Computed values

According to DFT-HSE06, SrMg2Sb2O8 (R-3, no. 148) (+0.75% biaxial strain in the (0001) plane) has a volume of 13.7 Å^3/atom. According to HSE12, MgSc2Fe (P4/mmm) (+1% biaxial strain in the (001) plane) has a volume of 19.5 Å^3/atom. According to SCAN+rVV10, Bi (P63/mmc) has a volume of 30.3 Å^3/atom. Experimentally, Bi (R-3m) has a volume of 35.39 Å³/atom (diffraction). According to rev-vdW-DF2, Mg2MnBr6 (magnesium manganese bromide) (R-3, no. 148) has a volume of 26.5 Å^3/atom. At the DFT-r2SCAN level, TbMnSb2 (P4/nmm) (+1.2% biaxial strain in the (001) plane) shows a volume of 25.0 Å^3/atom. At the DFT-HSE06 level, D019 WCo3 (remark: doubtful) shows a volume of 11.5 Å^3/atom. Measurements on it find a volume of 11.69 Å³/atom (diffraction). According to PET-MAD-S 1.6 (machine-learned potential), stannite-type Cu2ZnSiTe4 has a volume of 26.7 Å^3/atom. According to DFT-PBEsol, Cd2Mg4S3Se3 (P3m1) has a volume of 25.0 Å^3/atom. At the DFT-PBEsol level, VWZn intermetallic (P3m1, no. 156) (-2% biaxial strain in the (11-20) plane) shows a volume of 13.8 Å^3/atom. According to DFT-r2SCAN, Mg4Au8Al3Si (magnesium gold aluminum silicide) (Pm-3m, no. 221) has a volume of 16.7 Å^3/atom. At the r2SCAN+rVV10 level, Cs2NiF5 (cesium nickel fluoride) (P4/mmm, no. 123) shows a volume of 20.2 Å^3/atom. According to rVV10, C6H11NO2 (Pna2_1, no. 33) (at 4 GPa) has a volume of 6.9 Å^3/atom. At the DFT-PBEsol level, ordered Ga0.25Al0.75P (Pmm2, no. 25) (+1.5% biaxial strain in the (100) plane) shows a volume of 20.8 Å^3/atom. At the DFT-PBEsol level, Hg2MnPN4 (Fmm2, no. 42) shows a volume of 12.6 Å^3/atom. According to DFT-r2SCAN, LaSm3N4 (Pm-3m) (-1.2% uniaxial strain along [110]) has a volume of 16.6 Å^3/atom. At the DFT-PBEsol level, Zn3N2 (zinc nitride) (R-3c, no. 167) shows a volume of 11.2 Å^3/atom. According to rVV10, C26H10F4S4 (P2_1/c, no. 14) (at 1.5 GPa) has a volume of 10.4 Å^3/atom. Experiment gives C26H10F4S4 (P21/c) at ambient pressure a volume of 11.46 Å³/atom (113 K, diffraction). According to DFT-r2SCAN, Sc3S4 (C2/m) (-0.75% biaxial strain in the (010) plane) has a volume of 20.0 Å^3/atom. At the r2SCAN+D3(BJ) level, ordered GaSe0.5S0.5 (Cm, no. 8) shows a volume of 23.2 Å^3/atom. According to DFT (LDA), ordered MgSe0.5S0.5 (P-4m2, no. 115) (-2% uniaxial strain along [100]) has a volume of 23.8 Å^3/atom. According to optB86b-vdW, ZrNbN (P4/nmm) has a volume of 14.4 Å^3/atom. According to DFT-PBEsol, Ga2AlBP3Sb (P3m1, no. 156) has a volume of 19.8 Å^3/atom. According to DFT-r2SCAN, RbYbSe2 (R-3m) (-1% biaxial strain in the (0001) plane) (remark: doubtful: two programs disagree under PBEsol) has a volume of 29.2 Å^3/atom. At the DFT-r2SCAN level, ZrTiSi2Se2 (P4mm, no. 99) shows a volume of 17.9 Å^3/atom.